Benchmark for Th(SO4)2·9H2O (P21/m)

Volume. In the lab it is 9.27 Å³/atom (298 K, diffraction). Calculations give 9 Å³/atom with r2SCAN+rVV10.